| Crystal | Symmetry | System | Theory | Remark | Result | measured |
|---|---|---|---|---|---|---|
| BaScSiH | P-6m2, #187 | - | PBE | - | mean atomic volume 22.7 Å^3/atom | - |
| MgSn3O4 | P4/mmm | - | rev-vdW-DF2 | - | crystal density 5.552 g/cc; average nearest-neighbor distance ⟨dNN⟩ 2.212 angstrom; lattice constant a 3.333 angstrom; cell parameter along the c axis 11.97 angstrom; mean distance between the magnesium site and the 2 closest atoms 1.944 angstrom | - |
| HfZrGe2O8 | P2, #3 | under biaxial strain of -0.5% in the (100) plane | r2SCAN | - | maximum first-shell bond length around hafnium 2.078 angstrom; lattice strain perpendicular to the (100) planes 0.591 % | - |
| GeSi5C2 | Pmm2 | - | PBE | - | lattice constant a 3.490 angstrom; b-axis lattice constant 3.490 angstrom; cell parameter along the c axis 9.979 angstrom; crystal density 3.239 g/cc; average nearest-neighbor distance ⟨dNN⟩ 2.111 angstrom; minimum first-shell coordination distance d_min of Si 1.994 angstrom | - |
| Na2TaNbO6 | C2/c | - | PBE | - | crystal density 4.937 g/cc; average nearest-neighbor distance ⟨dNN⟩ 2.052 angstrom; lattice constant a 5.207 angstrom; b-axis lattice constant 9.726 angstrom; cell parameter along the c axis 11.28 angstrom; conventional unit cell angle β 101.6 ° | - |
| MgZnSe2 | P-4m2 | - | PBE | - | computed energy band gap 1.72 eV | - |
| Zn2AsBr | P3m1 | +1.5% biaxial strain in the (11-20) plane | LDA | - | mean atomic volume 24.1 Å^3/atom | - |
| NaLiBa6N2 | P-6m2, #187 | - | PBEsol | - | near-Fermi-level density of states (DOS, window half-width ≈ 0.2 eV) 0.770 states/eV per atom | - |
| MgZnPI | P3m1 | - | LDA | without LO-TO splitting | highest Γ-point phonon frequency 421 cm⁻¹ | - |
| ZrHfN2 | Pmmn, #59 | - | PET-OMat-S (machine-learned potential) | - | lowest zone-centre optic mode frequency (negative when imaginary) 109.6 cm⁻¹ | - |
| LuCoGa5 | P4/mmm, #123 | -3% [001] uniaxial strain | PBEsol | - | computed energy band gap 0.00 eV | unstrained LuCoGa5 (P4/mmm): band gap = 0 eV (a metal, no gap) |
| GaAlSe3 | Pmn21, #31 | - | MACE-MPA-0+D3(BJ) (machine-learned potential) | - | lowest zone-centre optic mode frequency (negative when imaginary) -56.36 cm⁻¹ | - |
| WMoIrCoCu4 | Amm2, #38 | under biaxial strain of -1% in the (001) plane | r2SCAN | - | mean atomic volume 12.8 Å^3/atom | - |
| platinum disulfide (PtS2) | - | two-dimensional (2D) nanosheet, constrained to the PtSe2 lattice | HSEsol | - | computed energy band gap 2.12 eV | - |
| FeReVO6 | P42nm, #102 | - | PBE+U | - | computed gap between occupied and unoccupied bands at the sampled k-points (may overestimate the band gap, reported as 0 below 0.1 eV) 0.42 eV | - |
| RuCoNiSi6 | P3m1 | +0.75% biaxial strain in the (0001) plane | r2SCAN | - | near-Fermi-level density of states (DOS, window half-width ≈ 0.2 eV) 0.344 states/eV per atom | - |
| RuCoAl2 | P21, #4 | (100) in-plane biaxial strain of +3%, no out-of-plane cell relaxation | LDA | - | near-Fermi-level density of states (DOS, window half-width ≈ 0.2 eV) 0.866 states/eV per atom; E_strain 29.56 meV atom⁻¹; mean in-plane stress (negative in compression) 11.77 GPa | - |
| CaTi2S4 | C2/m, #12 | - | LDA | - | near-Fermi-level density of states (DOS, window half-width ≈ 0.2 eV) 0.597 states/eV per atom | - |
| Pb3SiSe | P3m1 | - | vdW-DF-cx | - | mean atomic volume 29.4 Å^3/atom | - |
| Ga6Al2P7As | P3m1, #156 | under biaxial strain of +1.5% in the (0001) plane | GFN1-xTB (tight binding) | - | E_strain 4.676 meV atom⁻¹; mean in-plane stress (negative in compression) 2.173 GPa | - |
| GeScInTe4 | I-4m2, #119 | - | MACE-MPA-0 (machine-learned potential) | - | ΔHf -0.48 eV/atom | - |
| CdHgZnS3 | P3m1, #156 | under biaxial strain of -1.2% in the (0001) plane | PBEsol | - | lattice strain perpendicular to the (0001) planes 1.001 % | - |
| Hf3Ta5Si8 | Pm, #6 | - | PET-MAD-S 1.6 (machine-learned potential) | - | ΔHf -0.62 eV/atom | - |
| LuScSi2O7 | C2 | -0.75% uniaxial strain along [100] | LAK | - | computed minimum direct energy gap 5.396 eV | - |